Ga1 Nb1 O4 in No. 65, +1.5% biaxial strain in the (001) plane by PBEsol → calculated band gap 1.51 eV
ordered RuCl1.5Br1.5 in No. 38 by vdW-DF-C09 → bulk modulus 30 GPa
C4 Nb1 Ta2 Ti1 in No. 65 by r2SCAN → volume 10.9 Å³ per atom
KMgYN2 in P-4m2, at 4 GPa by PBEsol → lattice constant a 4.038 Å, lattice constant c 5.957 Å, density 3.083 g/cm³, mean distance to the nearest neighbour 2.347 Å, shortest distance from Mg to its first shell of neighbours 2.209 Å, longest distance from Mg to its first shell of neighbours 2.209 Å
linzhiite (FeSi2), +0.75% uniaxial strain along [100] by PET-OMat-S (machine-learned potential) → energy relative to the unstrained cell 0.571 meV/atom, uniaxial stress, positive in tension 1.997 GPa
B1 Na1 Pt3 in No. 191 by r2SCAN → volume 14.8 Å³ per atom [observed: volume = 14.67 Å³/atom (diffraction)]
SrHf3O6 in P4/mmm by PBEsol → volume 13.4 Å³ per atom
Au5 O6 Pb2 in No. 162 by PBE → density 11.82 g/cm³, mean distance to the nearest neighbour 2.153 Å, lattice constant a 6.159 Å, lattice constant c 6.394 Å, mean distance from the Au site to its first shell of neighbours 2.218 Å
WMo4S10 in Cm, +3% biaxial strain in the (100) plane by GFN1-xTB (tight binding) → volume 18.2 Å³ per atom
Bi1 Cs1 F6 in No. 148, +0.5% biaxial strain in the (0001) plane by PET-OMat-S (machine-learned potential) → energy relative to the unstrained cell 0.118 meV/atom, mean in-plane stress, positive in tension 0.074 GPa
ordered RbCuCl1.5Br1.5 in No. 8 by CHGNet 0.3.0 (machine-learned potential) → volume 28.0 Å³ per atom
Se4 Sn1 Ta1, 2D sheet by r2SCAN → work function 5.43 eV